Formula  Space group  System  experiment  Method  Cell volume per atom [Å³ per atom]
Hf5SiN8  R-3m  -  -  DFT (PBE)  12.5
Ba2TiSi2O8  P4bm  +3% biaxial strain in the (001) plane  unstrained Ba2TiSi2O8 (P4bm): volume 16.17 Å³/atom (diffraction)  rigid-ion Morse (force field)  14.8
8H-zinc(II) sulfide  -  -  volume 19.71 Å³/atom (8-layer polytype, diffraction)  r2SCAN meta-GGA  19.5
ScInAlN₃  Imm2, no. 44  -0.5% [001] uniaxial strain  -  DFT (PBE)  11.1
MgSnCSe  R3m, no. 160  -1.6% [11-20] uniaxial strain  -  rSCAN  21.6
Y₂GaAlO₆  Cm, no. 8  -  -  DFT (PBEsol)  12.0
rutile MgF2  P42/mnm  -2.4% biaxial strain in the (001) plane  unstrained MgF2 (P42/mnm): volume 10.73 Å³/atom (diffraction)  PET-OMAD-S+D3(BJ) (machine-learned potential)  10.5
Ga₄P₃  R-3m, no. 166  -  -  DFT-LDA  16.7